DFT results

## tetragonal InAl$_{4}$PSb$_{4}$ in I$\bar{4}$, no. 82
PET-MAD-S 1.6 (machine-learned potential) results
Voigt–Reuss–Hill shear modulus: 29.20 GPa
polycrystalline Young's modulus (Hill): 74.22 GPa
C$_{11}$: 86.13 GPa
C$_{12}$: 34.52 GPa
C$_{13}$: 40.95 GPa
C$_{33}$: 80.90 GPa

## cubic sodium hexafluorotantalate (NaTaF$_{6}$) in Fm$\bar{3}$m, no. 225
PET-MAD-S 1.6 (machine-learned potential) results
Voigt–Reuss–Hill shear modulus: 8.23 GPa
polycrystalline Young's modulus (Hill): 22.33 GPa
C$_{11}$: 69.14 GPa
C$_{12}$: 4.60 GPa
C$_{44}$: 1.60 GPa
ν$_{H}$: 0.357

## tetragonal MgTaIr$_{2}$ in I4/mmm, no. 139
PET-OMat-S (machine-learned potential) results
Voigt–Reuss–Hill shear modulus: 106.0 GPa
polycrystalline Young's modulus (Hill): 273.7 GPa
C$_{11}$: 326.6 GPa
C$_{12}$: 167.8 GPa
C$_{13}$: 155.8 GPa
C$_{33}$: 357.7 GPa

## trigonal ordered ZnSe$_{0.125}$Te$_{0.875}$ in P3m1, no. 156
PET-OMAD-S (machine-learned potential) results
Voigt–Reuss–Hill shear modulus: 23.04 GPa
polycrystalline Young's modulus (Hill): 59.86 GPa
C$_{11}$: 81.97 GPa
C$_{12}$: 37.02 GPa
C$_{13}$: 28.35 GPa
C$_{33}$: 95.00 GPa

## rhombohedral AgRhS$_{2}$ in R$\bar{3}$m, no. 166
PET-OMat-S (machine-learned potential) results
Voigt–Reuss–Hill shear modulus: 22.94 GPa
polycrystalline Young's modulus (Hill): 63.13 GPa
C$_{11}$: 116.8 GPa
C$_{12}$: 50.13 GPa
C$_{13}$: 61.43 GPa
C$_{33}$: 223.0 GPa

## tetragonal Pd$_{5}$GaSe in P4/mmm, no. 123
PET-MAD-S 1.6 (machine-learned potential) results
Voigt–Reuss–Hill shear modulus: 45.66 GPa
polycrystalline Young's modulus (Hill): 122.5 GPa
C$_{11}$: 172.1 GPa
C$_{12}$: 107.3 GPa
C$_{13}$: 105.6 GPa
C$_{33}$: 177.2 GPa

## orthorhombic Co$_{3}$Al$_{2}$Ge$_{2}$ in Immm, no. 71
PET-OMat-S (machine-learned potential) results
Voigt–Reuss–Hill shear modulus: 74.43 GPa
polycrystalline Young's modulus (Hill): 190.9 GPa
ν$_{H}$: 0.282
polycrystalline longitudinal sound velocity: 6.010 km s⁻¹
polycrystalline transverse sound velocity: 3.309 km s⁻¹
Debye temperature derived from elastic moduli: 465.5 K

## orthorhombic Y$_{2}$Au$_{2}$Al in Cmmm, no. 65
PET-MAD-S 1.6 (machine-learned potential) results
Voigt–Reuss–Hill shear modulus: 36.99 GPa
polycrystalline Young's modulus (Hill): 95.85 GPa
ν$_{H}$: 0.296
polycrystalline longitudinal sound velocity: 3.799 km s⁻¹
polycrystalline transverse sound velocity: 2.046 km s⁻¹
Debye temperature derived from elastic moduli: 240.9 K

## orthorhombic ZrSSe in Pnma, no. 62
r²SCAN results
Voigt–Reuss–Hill shear modulus: 35.59 GPa
polycrystalline Young's modulus (Hill): 92.68 GPa
ν$_{H}$: 0.302
polycrystalline longitudinal sound velocity: 4.954 km s⁻¹
polycrystalline transverse sound velocity: 2.639 km s⁻¹

## delafossite silver indium oxide
r²SCAN results
Voigt–Reuss–Hill shear modulus: 31.56 GPa
polycrystalline Young's modulus (Hill): 87.41 GPa
C$_{11}$: 180.6 GPa
C$_{12}$: 75.20 GPa
C$_{13}$: 86.89 GPa
C$_{33}$: 322.6 GPa

## tetragonal LaRh$_{2}$Si$_{2}$N in I4/mmm, no. 139
SevenNet-l3i5 (machine-learned potential) results
Voigt–Reuss–Hill shear modulus: 37.34 GPa
polycrystalline Young's modulus (Hill): 104.4 GPa
C$_{11}$: 201.6 GPa
C$_{12}$: 143.4 GPa
C$_{13}$: 146.9 GPa
C$_{33}$: 266.7 GPa

## Ba2ScVO6 in Fm-3m
GGA-PBEsol results
Voigt–Reuss–Hill shear modulus: 100.7 GPa
polycrystalline Young's modulus (Hill): 250.8 GPa
C$_{11}$: 294.5 GPa
C$_{12}$: 98.80 GPa
C$_{44}$: 102.6 GPa

## MgCd2Zn5Te8 in P3m1
PET-OMat-S+D3(BJ) (machine-learned potential) results
Voigt–Reuss–Hill shear modulus: 16.27 GPa
polycrystalline Young's modulus (Hill): 43.38 GPa
C$_{11}$: 64.59 GPa
C$_{12}$: 34.02 GPa
C$_{13}$: 27.35 GPa
C$_{33}$: 84.16 GPa

## trigonal SrRh$_{2}$P$_{2}$ in P3$_{2}$21, no. 154
SevenNet-l3i5 (machine-learned potential) results
Voigt–Reuss–Hill shear modulus: 28.63 GPa
polycrystalline Young's modulus (Hill): 79.92 GPa
C$_{11}$: 156.5 GPa
C$_{12}$: 115.3 GPa
C$_{13}$: 104.4 GPa
C$_{33}$: 192.8 GPa

## orthorhombic ordered Mg$_{0.5}$Cd$_{0.5}$O in Pmmn, no. 59
MACE-MPA-0 (machine-learned potential) results
Voigt–Reuss–Hill shear modulus: 62.42 GPa
polycrystalline Young's modulus (Hill): 161.8 GPa
energy relative to the R$\bar{3}$m phase: 10.50 meV atom⁻¹
ν$_{H}$: 0.296
polycrystalline longitudinal sound velocity: 6.001 km s⁻¹
polycrystalline transverse sound velocity: 3.228 km s⁻¹

## rhombohedral ScInO$_{3}$ in R$\bar{3}$, no. 148
PET-MAD-S 1.6 (machine-learned potential) results
Voigt–Reuss–Hill shear modulus: 78.00 GPa
polycrystalline Young's modulus (Hill): 204.9 GPa
C$_{11}$: 310.1 GPa
C$_{12}$: 159.4 GPa
C$_{13}$: 119.8 GPa
C$_{33}$: 250.3 GPa

## TiNb2MoN4 in P3m1
PET-OMat-S (machine-learned potential) results
Voigt–Reuss–Hill shear modulus: 198.7 GPa
polycrystalline Young's modulus (Hill): 488.6 GPa
C$_{11}$: 519.5 GPa
C$_{12}$: 158.9 GPa
C$_{13}$: 168.7 GPa
C$_{33}$: 705.7 GPa

## LaHCl2 in R3m
PET-MAD-S 1.6+D3(BJ) (machine-learned potential) results
Voigt–Reuss–Hill shear modulus: 16.51 GPa
polycrystalline Young's modulus (Hill): 40.31 GPa
C$_{11}$: 87.29 GPa
C$_{12}$: 16.17 GPa
C$_{13}$: 8.83 GPa
C$_{33}$: 21.80 GPa

## PtAuNi2Si2 in P3m1
PET-OMat-S (machine-learned potential) results
Voigt–Reuss–Hill shear modulus: 42.67 GPa
polycrystalline Young's modulus (Hill): 116.1 GPa
C$_{11}$: 230.3 GPa
C$_{12}$: 125.8 GPa
C$_{13}$: 107.0 GPa
C$_{33}$: 148.8 GPa

## cubic strontium (Sr) in Fm$\bar{3}$m, no. 225
GGA-PBEsol results
Voigt–Reuss–Hill shear modulus: 6.41 GPa
polycrystalline Young's modulus (Hill): 16.44 GPa
C$_{11}$: 15.89 GPa
C$_{12}$: 10.92 GPa
C$_{44}$: 11.83 GPa
ν$_{H}$: 0.282
measured: shear modulus 6.03 GPa, Young's modulus 15.7 GPa (fcc, 300 K, annealed), C11 17 GPa (from measured phonon spectra), C12 12.04 GPa (from measured phonon spectra), C44 9.9 GPa (from measured phonon spectra), Poisson's ratio 0.28 (α (A1), 298 K)

## PbGe7 in R3
PET-OMat-S (machine-learned potential) results
Voigt–Reuss–Hill shear modulus: 29.48 GPa
polycrystalline Young's modulus (Hill): 72.68 GPa
C$_{11}$: 83.77 GPa
C$_{12}$: 28.35 GPa
C$_{13}$: 23.10 GPa
C$_{33}$: 91.31 GPa

## trigonal Mg$_{2}$Ti$_{4}$CN in P$\bar{3}$m1, no. 164
MACE-MPA-0 (machine-learned potential) results
Voigt–Reuss–Hill shear modulus: 56.64 GPa
polycrystalline Young's modulus (Hill): 146.6 GPa
C$_{11}$: 216.6 GPa
C$_{12}$: 94.01 GPa
C$_{13}$: 60.76 GPa
C$_{33}$: 209.8 GPa

## orthorhombic ordered Si$_{0.5}$Ge$_{0.5}$ in Pnnm, no. 58
GGA-PBEsol results
Voigt–Reuss–Hill shear modulus: 56.30 GPa
polycrystalline Young's modulus (Hill): 137.3 GPa
ν$_{H}$: 0.219
calculated Vickers hardness (empirical relation): 8.501 GPa
polycrystalline longitudinal sound velocity: 6.304 km s⁻¹

## rhombohedral Ta$_{2}$W$_{3}$Mo$_{2}$ in R$\bar{3}$m, no. 166
PET-MAD-S 1.6 (machine-learned potential) results
Voigt–Reuss–Hill shear modulus: 96.92 GPa
polycrystalline Young's modulus (Hill): 250.3 GPa
C$_{11}$: 330.1 GPa
C$_{12}$: 134.3 GPa
C$_{13}$: 136.0 GPa
C$_{33}$: 324.3 GPa

## trigonal Hf$_{3}$NbCN$_{3}$ in P3m1, no. 156
PET-OMat-S (machine-learned potential) results
Voigt–Reuss–Hill shear modulus: 139.4 GPa
polycrystalline Young's modulus (Hill): 351.4 GPa
C$_{11}$: 463.9 GPa
C$_{12}$: 138.9 GPa
C$_{13}$: 122.5 GPa
C$_{33}$: 506.1 GPa

## tetragonal TiMnPt$_{2}$ in I4/mmm, no. 139
SevenNet-l3i5 (machine-learned potential) results
Voigt–Reuss–Hill shear modulus: 53.12 GPa
polycrystalline Young's modulus (Hill): 144.6 GPa
C$_{11}$: 209.5 GPa
C$_{12}$: 123.2 GPa
C$_{13}$: 166.1 GPa
C$_{33}$: 294.2 GPa

## cubic V$_{6}$IrGa in Pm$\bar{3}$, no. 200
PET-OMat-S (machine-learned potential) results
Voigt–Reuss–Hill shear modulus: 90.60 GPa
polycrystalline Young's modulus (Hill): 235.3 GPa
C$_{11}$: 362.4 GPa
C$_{12}$: 110.6 GPa
C$_{44}$: 72.50 GPa
ν$_{H}$: 0.298

## orthorhombic Cd$_{2}$AlAsN$_{4}$ in Pmn2$_{1}$, no. 31
PET-OMat-S (machine-learned potential) results
Voigt–Reuss–Hill shear modulus: 61.80 GPa
polycrystalline Young's modulus (Hill): 161.2 GPa
maximum phonon frequency at Γ (simulation cell): 785.5 cm-1
ν$_{H}$: 0.304
polycrystalline longitudinal sound velocity: 6.078 km s⁻¹
polycrystalline transverse sound velocity: 3.225 km s⁻¹

## rhombohedral Nb$_{3}$Mo$_{3}$PtAl in R3, no. 146
GGA-PBEsol results
Voigt–Reuss–Hill shear modulus: 92.64 GPa
polycrystalline Young's modulus (Hill): 244.6 GPa
C$_{11}$: 341.6 GPa
C$_{12}$: 158.8 GPa
C$_{13}$: 177.7 GPa
C$_{33}$: 331.5 GPa

## orthorhombic MgHg$_{2}$Se$_{3}$ in Cmc2$_{1}$, no. 36
GGA-PBEsol results
Voigt–Reuss–Hill shear modulus: 13.74 GPa
polycrystalline Young's modulus (Hill): 37.71 GPa
maximum phonon frequency at Γ (simulation cell): 274.7 cm-1
ν$_{H}$: 0.372
polycrystalline longitudinal sound velocity: 3.205 km s⁻¹
polycrystalline transverse sound velocity: 1.446 km s⁻¹

## YInO3 in R3c
HSEsol results
Voigt–Reuss–Hill shear modulus: 65.09 GPa
polycrystalline Young's modulus (Hill): 172.7 GPa
maximum phonon frequency at Γ (simulation cell): 618.1 cm-1
alloy formation enthalpy from the R$\bar{3}$c parent compounds In$_{2}$O$_{3}$ and Y$_{2}$O$_{3}$: 8.845 meV atom⁻¹
ν$_{H}$: 0.327
polycrystalline longitudinal sound velocity: 6.319 km s⁻¹

## triclinic Li$_{2}$InGaS$_{3}$Se in P1, no. 1
PET-OMat-S+D3(BJ) (machine-learned potential) results
Voigt–Reuss–Hill shear modulus: 18.83 GPa
polycrystalline Young's modulus (Hill): 49.39 GPa
maximum phonon frequency at Γ (simulation cell): 411.8 cm-1
alloy formation enthalpy from the C2 parent compounds Li$_{2}$In$_{2}$S$_{3}$Se and Li$_{2}$Ga$_{2}$S$_{3}$Se: 1.002 meV atom⁻¹
ν$_{H}$: 0.311
polycrystalline longitudinal sound velocity: 4.375 km s⁻¹